* InGa3Se3S (space group P3m1), ε = +1.5% along [0001], all other strain components zero: PBE+D3(BJ) (remark: doubtful) mean high-frequency relative permittivity 7.454
* Ag2NiGeO4 (space group Pmm2), +1% biaxial strain parallel to (001): DFT-PBEsol longest O–neighbour distance in the first coordination sphere 1.999 Å, strain along the (001) plane normal -1.404 %
* carborundum (space group P-6m2), uniaxially strained by +1% along [1-100]: rev-vdW-DF2 energy relative to the unstrained structure 1.977 meV/atom, axial stress under uniaxial loading (tensile positive) 4.625 GPa
* Ga3PAs2 (space group Cc), +2.25% biaxial strain in the (010) plane: PET-OMat-S+D3(BJ) (machine-learned potential) volume per atom 22.7 A^3/atom
* ordered CdS0.8Se0.2 (space group Cm): PET-OMat-S (machine-learned potential) volume per atom 26.9 A^3/atom
* dialuminum tritelluride (space group P-3m1): DFT (LDA) mean density of states in a window of roughly ±0.2 eV centred on EF 0.354 states/eV per atom
* Hf5N5O2 (space group C2/m), uniaxially strained by -0.5% along [010]: SCAN mean density of states in a window of roughly ±0.4 eV centred on EF 0.099 states/eV per atom
* wolframite-type magnesium wolframate, +1.6% biaxial strain parallel to (100): PET-OMat-S+D3(BJ) (machine-learned potential) energy relative to the unstrained structure 4.430 meV/atom, mean in-plane stress σ∥ (positive = tensile) 3.925 GPa
* body-centered cubic metallic silver: PET-MAD-S 1.6 (machine-learned potential) elastic stiffness coefficient c11 75.48 GPa, elastic stiffness coefficient c12 83.86 GPa, elastic stiffness coefficient c44 55.19 GPa
* tantalum aluminum carbide Ta3AlC2 (space group P63/mmc), +2% biaxial (0001) strain at constant perpendicular cell length: PET-OMAD-S (machine-learned potential) energy relative to the unstrained structure 14.19 meV/atom, mean in-plane stress σ∥ (positive = tensile) 8.246 GPa
* boron nitride (space group P-6m2), uniaxially strained by +1.5% along [11-20]: rev-vdW-DF2 (remark: without LO-TO splitting) highest Γ-point phonon frequency 1325 cm-1; vs measured: unstrained BN (hexagonal, AA' stacking, P63/mmc): highest zone-centre phonon 1366 cm⁻¹ (Raman spectroscopy)
* manganese nickel nitride (space group Pm-3m): LDA (VWN) mean density of states in a window of roughly ±0.2 eV centred on EF 1.330 states/eV per atom, maximum local spin moment 0.000 μ_B